{"formula": "gallium orthophosphate", "sg": "I-4, tetragonal", "xc": "r2SCAN0", "computed minimum vertical gap between the valence and conduction bands [eV]": 8.35, "crystal density [g/cm3]": 3.04, "energy above the convex hull of competing phases [meV atom⁻¹]": 7, "expt.": "GaPO4 (P3121): band gap = 7.1 eV; GaPO4 (trigonal, P3121): density = 3.567 g/cm³"}
{"formula": "NaNiBO3", "sg": "P213, cubic", "xc": "r2SCAN+U, at 300 K with vibrations", "vibrationally corrected r²SCAN+U equilibrium volume at room temperature [Å^3/atom]": 11.42}
{"formula": "manganese monoxide", "sg": "P1, triclinic", "xc": "r2SCAN+U", "formation energy from the elements [eV/atom]": -1.77, "expt.": "MnO (cubic, Fm-3m): formation enthalpy = -385 kJ/mol (298 K)"}
{"formula": "Gd3AlO6", "sg": "Cmc21, orthorhombic", "xc": "DFT (PBE)", "crystal density [g/cm3]": 7.10, "energy above the convex hull of competing phases [meV atom⁻¹]": 8, "cohesive energy per atom [eV/atom]": 6.67}
{"formula": "BaCoN", "sg": "Pnma, orthorhombic", "xc": "DFT (r2SCAN)", "formation energy from the elements [eV/atom]": -0.55}
{"formula": "Ca2Ir2Ge", "sg": "C2/c, monoclinic", "case": "NSP calculation", "xc": "DFT (r2SCAN)", "formation energy from the elements [eV/atom]": -0.71}
{"formula": "Li5Zn2P3", "sg": "Imm2, orthorhombic", "xc": "LAK", "computed minimum vertical gap between the valence and conduction bands [eV]": 2.47}
{"formula": "K2Hg3O4", "sg": "C2/m", "xc": "DFT (r2SCAN)", "crystal density [g/cm3]": 6.42, "energy above the convex hull of competing phases [meV atom⁻¹]": 58, "cohesive energy per atom [eV/atom]": 2.39}
{"formula": "Li2CaCO4", "sg": "I-42m, tetragonal", "xc": "DFT (r2SCAN)", "volume [Å^3/atom]": 8.9}
{"formula": "BeBON", "sg": "R3m, rhombohedral", "xc": "DFT (r2SCAN)", "magnetic moment [Bohr magnetons per atom]": 0.00}
{"formula": "FeCoPt", "sg": "Imm2, orthorhombic", "xc": "DFT (r2SCAN)", "crystal density [g/cm3]": 13.22, "energy above the convex hull of competing phases [meV atom⁻¹]": 65, "cohesive energy per atom [eV/atom]": 5.23, "total DOS at the Fermi energy [per eV per atom]": 0.45}
{"formula": "MgIn", "sg": "R-3m, rhombohedral", "xc": "DFT (r2SCAN)", "formation energy from the elements [eV/atom]": -0.12}
{"formula": "MnAl3", "sg": "Pm-3m, cubic", "xc": "DFT (r2SCAN)", "magnetic moment [Bohr magnetons per atom]": 0.00}
{"formula": "tantala", "sg": "Pmmn, orthorhombic", "xc": "DFT (r2SCAN)", "shear modulus of elasticity [GPa]": 61, "Young's modulus [GPa]": 168, "expt.": "Ta2O5 (phase not stated): shear modulus = 58 GPa (effective C44 of textured sputtered film, surface acoustic waves), Young's modulus = 117 GPa (solid (dense) thin film)"}
{"formula": "LiMgSn", "sg": "P-62m, hexagonal", "xc": "DFT (PBE)", "formation energy from the elements [eV/atom]": -0.30}
{"formula": "TiWBr6", "sg": "P42/m, tetragonal", "xc": "r2SCAN+U", "volume [Å^3/atom]": 33.8}